{"formula": "Ta₅Mo", "sg": "P4/mmm", "xc": "EAM (force field)", "shear modulus (Hill average) [GPa]": 72.22, "Young's modulus (Hill average) [GPa]": 193.4, "elastic constant C11 [GPa]": 266.5, "elastic constant C12 [GPa]": 165.1, "elastic constant C13 [GPa]": 164.1, "elastic constant C33 [GPa]": 279.3}
{"formula": "Y₂WN₄", "sg": "Fddd", "xc": "PET-MAD-S 1.6+D3(BJ) (machine-learned potential)", "shear modulus (Hill average) [GPa]": 59.23, "Young's modulus (Hill average) [GPa]": 156.6, "Poisson's ratio (Hill average)": 0.322, "longitudinal speed of sound in a polycrystal [km/s]": 5.798, "transverse speed of sound in a polycrystal [km/s]": 2.973, "elastic Debye temperature [K]": 403.9}
{"formula": "B4NP2As", "sg": "Pm", "xc": "PET-MAD-S 1.6 (machine-learned potential)", "lowest optical phonon at the zone centre (negative if imaginary) [cm⁻¹]": 170.8}
{"formula": "CsRb₂Br₃", "sg": "P3̄m1", "xc": "DFT (r2SCAN)", "formation energy [eV/atom]": -2.09}
{"formula": "ordered Cs₀.₅Rb₀.₅Mg₀.₂₅Cd₀.₇₅P", "sg": "Fmm2", "xc": "DD-r2SCANH", "calculated band gap [eV]": 1.75}
{"formula": "ordered AlP₀.₆As₀.₄", "sg": "R3m", "xc": "DFT-PBEsol", "hole mass (harmonic mean over directions) [m_e]": 0.305, "shear modulus (Hill average) [GPa]": 43.18, "Young's modulus (Hill average) [GPa]": 109.9, "elastic constant C11 [GPa]": 146.8, "elastic constant C12 [GPa]": 52.28}
{"formula": "β-V₂O₅", "measured": "V2O5 (Pmmn): band gap 2.23 eV", "xc": "vdW-DF-cx", "calculated band gap [eV]": 1.51}
{"formula": "InGa5AlP7", "sg": "R3m", "xc": "DFT-PBEsol", "remark": "without LO-TO splitting", "highest zone-center phonon [cm-1]": 457}
{"formula": "ZnCrF₆", "sg": "R3̄", "xc": "PBEsol+DMFT", "largest lasting moment of a d shell in the paramagnet [μB]": 1.969, "largest instantaneous moment of a d shell [μB]": 2.210}
{"formula": "AlTaO₄", "sg": "F4̄3m", "xc": "DFT-PBEsol", "formation energy [eV/atom]": -2.87}
{"formula": "LaMgAuAg", "sg": "R3m", "xc": "MACE-MPA-0 (machine-learned potential)", "bulk modulus [GPa]": 60}
{"formula": "ordered In₀.₂₅Ga₀.₇₅P₀.₂₅As₀.₇₅", "sg": "Pmm2", "xc": "DFT-PBEsol", "volume [Å³/atom]": 23.3}
{"formula": "VCo₃S₄", "sg": "P4̄3m", "xc": "PET-OMat-S (machine-learned potential)", "longitudinal speed of sound in a polycrystal [km/s]": 3.984, "transverse speed of sound in a polycrystal [km/s]": 1.889, "elastic Debye temperature [K]": 242.6}
{"formula": "Mg₂Zn₅O₇", "sg": "R3m", "xc": "DFT-PBEsol", "volume [Å³/atom]": 11.8}
{"formula": "Li7O2Cl3", "sg": "I4/mmm", "xc": "rSCAN", "calculated smallest direct gap [eV]": 5.993}
{"formula": "tellurobismuthite (Bi₂Te₃)", "case": "uniaxial [112̄0] strain of -1.5%", "measured": "unstrained Bi2Te3 (R-3m): volume 33.95 Å³/atom (diffraction)", "xc": "HSE06+D3(BJ)", "volume [Å³/atom]": 32.2}
{"formula": "ordered Ta₀.₅Nb₀.₅Mo₄", "sg": "Cmmm", "xc": "rev-vdW-DF2", "calculated band gap [eV]": 0.00}
{"formula": "Ti₃Ag", "sg": "P4/mmm", "xc": "DFT-PBEsol", "lowest optical phonon at the zone centre (negative if imaginary) [cm⁻¹]": 112.2}
{"formula": "Rh₃NiGa₂", "sg": "Cmmm", "xc": "hybrid DFT (HSE06)", "calculated band gap [eV]": 0.00}
{"formula": "chalcopyrite ZnSnAs₂", "sg": "I4̄2d", "measured": "band gap 0.7 eV (polycrystal, thermal gap from Arrhenius slope of high-temperature conductivity)", "xc": "GW (G0W0 from HSE06)", "calculated band gap [eV]": 0.77}
{"formula": "BeZn₂STe₂", "sg": "P6₃mc", "case": "ε_biax = +3% in the (112̄0) plane", "xc": "PET-OMAD-S (machine-learned potential)", "remark": "without LO-TO splitting", "highest zone-center phonon [cm-1]": 536}
{"formula": "MoZrCrRu", "sg": "P4mm", "xc": "DFT-PBEsol", "lowest optical phonon at the zone centre (negative if imaginary) [cm⁻¹]": 108.5}
{"formula": "TaTi₂W₃", "sg": "Amm2", "xc": "WC", "density of states within about 0.2 eV of the Fermi level [states/eV per atom]": 1.273}
{"formula": "MgPb2Fe2S5", "sg": "R3m", "xc": "PET-OMat-S (machine-learned potential)", "bulk modulus [GPa]": 61}
{"formula": "YCrO₃", "sg": "R3̄c", "xc": "DFT-PBEsol", "remark": "not the ground state", "lowest optical phonon at the zone centre (negative if imaginary) [cm⁻¹]": -101.1}
{"formula": "Cu₂PdZn₃", "sg": "P4/mmm", "xc": "DFT (r2SCAN)", "density [g/cm³]": 9.174, "mean distance to the nearest neighbour [Å]": 2.549, "lattice constant a [Å]": 2.973, "lattice constant c [Å]": 8.797, "mean distance from the Cu site to its 8 nearest neighbours [Å]": 2.534}
{"formula": "Ta₄NbV₂", "sg": "Cmmm", "xc": "DFT-PBEsol", "bulk modulus [GPa]": 201}
{"formula": "LiCuHfBr₆", "sg": "R3", "case": "shear strain of +0.75% between the [11̄00] and [0001] directions", "xc": "HSE06+D3(BJ)", "lowest optical phonon at the zone centre (negative if imaginary) [cm⁻¹]": 42.42}
{"formula": "In3Ga2Al2Sb7", "sg": "I-4m2", "xc": "HISS", "remark": "without LO-TO splitting", "highest zone-center phonon [cm-1]": 337}
{"formula": "RhPt", "sg": "R-3m", "xc": "WC", "remark": "doubtful: it includes the strain energy of another functional's geometry", "energy relative to the P4/mmm structure [meV/atom]": 10.51}
{"formula": "SnB₂TiS₆", "sg": "R3̄", "xc": "DFT (r2SCAN)", "volume [Å³/atom]": 20.1}
{"formula": "Mg2Cd2Se3Te", "sg": "Pm", "xc": "SG4", "transverse speed of sound in a polycrystal [km/s]": 1.682, "elastic Debye temperature [K]": 184.6}